Compound & Symmetry & Functional & Remark & Result & experimental value \\
\hline
TlOH & R-3m & rev-vdW-DF2 & - & ρ$_{calc}$ 6.94 g/cm^3 & TlOH (phase not stated): density 7.44 g/cm³ (298 K) \\
Ba$_{2}$Ce$_{2}$Mg$_{2}$N$_{5}$ & #164 & r2SCAN & - & formation enthalpy -1.10 eV per atom & - \\
PdPtAu & #51 & r2SCAN & - & Au d-band centre (occupied states only) -3.98 eV & - \\
CaTm$_{2}$O$_{4}$ & #227 & PBE & - & formation enthalpy -3.42 eV per atom & - \\
EuIBr & P3m1 & r²SCAN+rVV10 & - & ρ$_{calc}$ 5.07 g/cm^3; energy above the convex hull of competing phases 70 meV per atom; cohesive energy E$_{c}$ 3.83 eV per atom & - \\
SrSb & P-6m2 & r2SCAN & - & atomic volume 37.6 Å³/atom & - \\
CsCoMnF6 & C2/m & r²SCAN+U & the magnetic order is undecided & largest local moment 3.34 Bohr magnetons; net magnetization 0.25 T; energy gain of the FM state over the most stable alternative spin configuration -9 meV per magnetic atom & - \\
Sr4Mn2Mo2O11 & P1 & r²SCAN+U & - & ρ$_{calc}$ 5.24 g/cm^3; energy above the convex hull of competing phases 87 meV per atom & - \\
KF3 & Pnma & r²SCAN+rVV10 & - & ρ$_{calc}$ 2.67 g/cm^3; energy above the convex hull of competing phases -25 meV per atom; cohesive energy E$_{c}$ 2.51 eV per atom & - \\
Er2Rh3Zn & P-3m1 & r2SCAN & - & atomic volume 17.1 Å³/atom & - \\
Li2CdSe2 & P3m1 & r²SCAN+rVV10 & - & atomic volume 21.0 Å³/atom & - \\
CoH$_{2}$F$_{4}$(HF$_{2}$) & #2 & r²SCAN+U & - & calculated minimum direct energy gap 2.58 eV & - \\
YCoTe & #216 & r²SCAN+rVV10 & - & bulk modulus B$_{0}$ 109 GPa & - \\
Ag3CuF6 & I4/m & r2SCAN & - & magnetization M 0.00 μB per atom & - \\
Rb$_{2}$TcI$_{6}$ & #87 & r²SCAN+rVV10 & - & largest local moment 2.36 Bohr magnetons; net magnetization 0.00 T; energy gain of the FM state over the most stable alternative spin configuration -11 meV per magnetic atom & - \\
orthorhombic MnCoSi & Pnma & r²SCAN+rVV10 & - & formation enthalpy -0.48 eV per atom & - \\
KFe2Mo2O10H3 & C2/m & r²SCAN+U & - & calculated minimum direct energy gap 2.24 eV & - \\
UPS & #129 & PBE & - & atomic volume 18.8 Å³/atom & volume 19.34 Å³/atom (diffraction) \\
Ti2FeN & P63/mmc & r2SCAN & - & ρ$_{calc}$ 5.71 g/cm^3; energy above the convex hull of competing phases 206 meV per atom; cohesive energy E$_{c}$ 5.63 eV per atom; D(E$_{F}$) 0.44 per eV per atom & - \\
Sr2MnWO6 & C2/c & r2SCAN & - & largest local moment 4.11 Bohr magnetons; net magnetization 0.00 T; energy gain of the FM state over the most stable alternative spin configuration -18.1 meV per magnetic atom & Sr2MnWO6 (P21/c): ordered moment 4.54 μB (for Mn, 2.4 K, neutron powder diffraction) \\
Fe$_{2}$Co$_{3}$ & #166 & r2SCAN & - & atomic volume 11.3 Å³/atom & - \\
MnNi6Ge4Si2 & P6/mmm & PET-OMat, harmonic, on a structure that the potential relaxed and DFT didn't & - & frequency of the softest zone-centre optic mode with a machine-learning interatomic potential (negative when imaginary) 17 cm⁻¹; maximum phonon frequency at Γ from a machine-learned interatomic potential (no NAC) 426 cm⁻¹; lowest phonon frequency at cell-doubling wavevectors from a machine-learning potential (negative if imaginary) 19 cm⁻¹; frequency of the most unstable phonon mode with a machine-learned interatomic potential (negative, or 0 if all modes are stable) 0 cm⁻¹; MLIP maximum phonon frequency 426 cm⁻¹; MLIP-predicted mean phonon wavenumber 184 cm⁻¹ & - \\
Li$_{6}$O(CO$_{3}$)$_{2}$ & #71 & r2SCAN & - & atomic volume 9.8 Å³/atom & - \\
Ag$_{2}$BaMnV$_{2}$O$_{8}$ & #147 & r²SCAN+U & - & ρ$_{calc}$ 5.43 g/cm^3; energy above the convex hull of competing phases 8 meV per atom & - \\